Simulation summary

r2SCAN+U+V run on RbCuCoF6 (C2/c, #15), element: Co finished: mean U by linear response in r2SCAN = 4.84 eV, mean V to the ligands by linear response in r2SCAN = 0.98 eV
GGA-PBE run on LiYPd2 (Fm-3m) finished: net magnetic moment = 0.00 μB/atom
r²SCAN run on Dy5Rh6Sn18 (F-43m, #216) finished: volume = 23.3 Å³/atom
HSE run on Ba2MgF6 (I4/mmm) finished: formation energy = -3.90 eV/atom
rev-vdW-DF2 run on TlCdO2Cl (R-3m, #166) finished: volume = 18.6 Å³/atom
r²SCAN run on FeCo2 (I4/mmm) finished: largest atomic moment = 2.99 μB, magnetisation = 2.26 T, size of the spin polarisation at Fermi level = 58 %, lead of parallel spins over the best other order = 239 meV per magnetic atom
r²SCAN run on NbBe3 (R-3m, #166) finished: density = 4.74 g/cm³, energy above competing phases = -39 meV/atom, cohesive energy = 4.72 eV/atom, states at Fermi level = 0.29 per eV per atom; vs expt.: density 4.726 g/cm³ (X-ray density)
r2SCAN+rVV10 run on ordered Cs0.2Rb0.8F (P4/m, #83) finished: density = 4.80 g/cm³, energy above competing phases = 44 meV/atom, cohesive energy = 3.73 eV/atom
HSE run on lanthanum oxide iodide (LaOI) (P4/nmm, #129) finished: theoretical least direct gap = 4.59 eV; vs expt.: band gap 4.82 eV (powder, diffuse reflectance)
HSE run on Si2O3Cl2 (P321, #150) finished: theoretical least direct gap = 7.29 eV
r²SCAN run on Zr2FeAl3 (Pmna, #53) finished: formation energy = -0.52 eV/atom
r²SCAN run on Ba7BrClF12 (P-6) finished: formation energy = -4.00 eV/atom
r²SCAN run on BeB2O4 (Cc, #9), no spin finished: density = 3.16 g/cm³, cohesive energy = 6.58 eV/atom
HSE run on YCoTe (F-43m, #216) finished: theoretical least direct gap = 1.60 eV
r2SCAN with independent particles and HSE06's gap, at long wavelengths run on RbKO (P4/nmm, #129), gap: HSE06, wavelength: 589, thickness: 500 finished: long-wave refractive index by independent particles = 1.75, long-wave birefringence by independent particles = 0.040
r2SCAN+rVV10 run on potassium germanium trichloride (KGeCl3) (R-3, #148) finished: formation energy = -1.47 eV/atom
GGA-PBE run on tungsten monophosphide (WP) (P-6m2, #187) finished: bulk modulus = 242 GPa
a learned potential, on a structure that the potential relaxed and DFT didn't run on Mn2Co2B (Ibam, #72) finished: volume by a learned potential, on a structure that it relaxed and DFT didn't = 10.77 Å³ per atom, formation energy by a learned potential, on a structure that it relaxed and DFT didn't = -0.115 eV per atom, energy above rivals by a learned potential, on a structure that it relaxed and DFT didn't = 121 meV per atom
GGA-PBEsol run on LaCuSnS3 (Cmcm, #63) finished: density = 5.40 g/cm³
the learned potential PET-MAD (on structures that it relaxed and DFT didn't) run on NaYTeSe (P3m1, #156), ion: Na, by: vacancy finished: migration barrier for Na by vacancies, by a learned potential = 0.29 eV
r²SCAN run on Cr2Se2Cl (Pnma, #62) finished: largest atomic moment = 3.42 μB, magnetisation = 0.78 T, size of the spin polarisation at Fermi level = 100 %, lead of parallel spins over the best other order = 4 meV per magnetic atom
PBEsol+DMFT at 600 K run on Na2MnN2 (Ibam, #72), double counting: following, kelvin: 600 finished: magnetic ions' share of the states at the poorer edge of the gap by DMFT, taken as 0 if there is no gap or a wide band sets it = 0.0 %
r²SCAN run on Li4CrN3 (C2/m) finished: density = 2.64 g/cm³, energy above competing phases = 106 meV/atom, cohesive energy = 3.71 eV/atom
r²SCAN run on K-natrolite (K2Al2Si3O10·2H2O) finished: electronic permittivity by r2SCAN = 2.16